Calculated properties

| Compound | Space group | System | Theory | Remark | V/N [Å^3/atom] | experimental value |
|---|---|---|---|---|---|---|
| Ni2AuSn4 | R-3m | +3.6% biaxial strain in the (11-20) plane | r2SCAN | - | 20.5 | - |
| Ni2CuAl6 | Immm | - | HSE06 | - | 15.3 | - |
| nitrogen | Immm | P = 1.5 GPa | vdW-DF-cx | - | 17.4 | - |
| V6WPd | Pmmm | - | r2SCAN+rVV10 | - | 13.6 | - |
| C3H20N4S10 | Fmm2 | - | r2SCAN+rVV10 | - | 13.5 | - |
| LiLa2FeO6 | R-3 | -0.75% uniaxial strain along [0001] | SevenNet-0 (machine-learned potential) | not the ground state | 11.7 | - |
| Hg2CdSeTe2 | P3m1 | - | vdW-DF3-opt2 | - | 33.6 | - |
| CaFeBi2O6 | R3 | - | LDA | - | 12.5 | - |
| Co4RuZr | F-43m | - | PBEsol | - | 12.4 | - |
| cubic STO | - | - | PBEsol | - | 11.8 | volume = 11.85 Å³/atom (diffraction) |
| V4ZnAlC2 | P-6m2 | +2% uniaxial strain along [1-100] | CHGNet 0.3.0 (machine-learned potential) | - | 12.2 | - |
| ZnAg2GeSSe3 | Cm | - | HSE06 | - | 24.2 | - |